Within PBEsol, InScYN3 (P3m1) is found to have an electron band mass of 0.46 m0.
In3GaP4 (Pm) was studied in r²SCAN, where its mean nearest-neighbour (NN) distance of indium for a coordination number of 4 equals 2.545 Å.
The neutral point defect V_{Al} (next to 6 Al, 2 Cu, 2 Mo and 2 W) in Al5CuMoW (P4/mmm) (32-atom cell, chemical potentials of the pure elements) was studied in PBE, where its defect formation enthalpy ΔH_f equals 2.94 eV.
Within PBE, Sr8H8Br7Cl (C2/m) (close pair) is found to have a defect pairing energy (negative when pairing is favourable) of 0.001 eV.
A neutral N interstitial in Ta2Si (I4/mcm) (24-atom cell) was studied in PBE, where its density of states within about 0.4 eV of the Fermi energy equals 0.557 states/eV per atom.
Within LDA, the (100) surface of OsSb2 (Pnnm) (6.0 Å film) is found to have a surface formation energy of 2.25 J m⁻².
the TaSi (0001) surface (P63/mmc) (14.8 Å thick) was studied in PBE, where its work function Φ equals 4.91 eV.
The point defect Sb_{Mo} in MoWS2Te2 (Cm) (sublattice concentration 1/6) was studied in PET-OMat-S+D3(BJ) (machine-learned potential), where its energy of substitution equals 3.85 eV.
The neutral point defect V_{Se} (next to 3 Cr) in CrWSe4 (P-6m2) (24-atom supercell) was studied in HSE06 (remark: doubtful), where its calculated widest gap in the density of states around E_F equals 0.307 eV, its calculated energy gap between occupied and unoccupied states equals 0.142 eV, its net spin magnetisation per cell equals 6 Bohr magnetons and its largest on-site spin moment equals 3.036 Bohr magnetons.
The neutral point defect V_{W} (next to 6 S) in WSSe (P-6m2) (24-atom supercell) was studied in rev-vdW-DF2 (remark: doubtful: the moment doesn't fit the electron count, so bands are partly filled on this k-mesh), where its net spin magnetisation per cell equals 0.724 Bohr magnetons and its largest on-site spin moment equals 0.110 Bohr magnetons.
Within PBEsol, PrBa2SbO6 (Fm-3m) is found to have a calculated bandgap of 0.00 eV.
fcc indium metal was studied in PBE, where its mean atomic volume equals 27.7 Å³ per atom. As measured, In (I4/mmm) has a volume of 25.49 Å³/atom (diffraction).
In2SeS (P-6m2) was studied in PBE+D3(BJ), where its enthalpy of formation equals -0.54 eV/atom.
Within PBE, a 2D slab of Sn2Ge6S3Se5 is found to have an electron band mass of 0.25 m0.
Within SevenNet-0 (machine-learned potential), the (110) surface of zinc-blende InSb (F-43m) (6.9 Å film) is found to have a surface formation energy of 0.32 J m⁻².
IrRu (R-3m) was studied in PBE, where its enthalpy of formation equals -0.01 eV/atom.